Simulation summary

PbB2SnO6 (R-3) by LDA → V/N 11.8 Å³/atom
HfNi₃Si₄ (Pm) by PET-OMat-S (machine-learned potential) → V/N 13.9 Å³/atom
CaSnSb₂O₈ (Cmmm) by r²SCAN → V/N 12.5 Å³/atom
AgAuCu₄ (C2/m), -1% [010] uniaxial strain by PET-MAD-S 1.6 (machine-learned potential) → V/N 13.6 Å³/atom
CClF₃ (Cmc2₁) by r2SCAN+D3(BJ) (remark: doubtful: two programs disagree under rev-vdW-DF2) → V/N 15.2 Å³/atom
NaLaIn₂Cl₆ (R3) by GGA-PBEsol → V/N 30.7 Å³/atom
hcp Ni (P6₃/mmc) by GGA-PBEsol → V/N 10.4 Å³/atom [experiment: Ni (Fm-3m): volume 10.94 Å³/atom (diffraction)]
rock-salt InN (Fm3̄m), under biaxial strain of -2.4% in the (001) plane by GFN1-xTB (tight binding) → V/N 13.8 Å³/atom [experiment: unstrained InN (P63mc): volume 15.39 Å³/atom (diffraction)]
AgPd₂Zn (P4/mmm), relaxed from P4/mmm by HSE → V/N 15.2 Å³/atom
Cs₂AgRhCl₆ (Fm3̄m) by PET-OMat-S (machine-learned potential) → V/N 27.5 Å³/atom
Eu₂MgH₆ (P3̄m1) by MACE-MPA-0 (machine-learned potential) → V/N 11.3 Å³/atom
A15 Nb₃Rh by MS-B86bl → V/N 16.9 Å³/atom [experiment: volume 16.73 Å³/atom (diffraction)]
ordered Mg₀.₅Zn₀.₅Pd (P4/mmm), P4/mmm site ordering, fraction of unlike pairs = 67% by GGA-PBEsol → V/N 14.4 Å³/atom
Pt3ZrTeSe7 (P3m1), at 1 GPa by GFN1-xTB (tight binding) (remark: doubtful: it relaxed to a cell whose proportions differ from the given one's by over 8%) → V/N 19.9 Å³/atom
wurtzite-stannite Cu₂ZnSnS₄, under biaxial strain of -1.2% in the (010) plane by HSE → V/N 19.9 Å³/atom [experiment: unstrained Cu2ZnSnS4 (I-4): volume 20.02 Å³/atom (293 K, diffraction)]
MnP-type NiSi (Pnma) by r²SCAN → V/N 11.9 Å³/atom [experiment: volume 12.10 Å³/atom (diffraction)]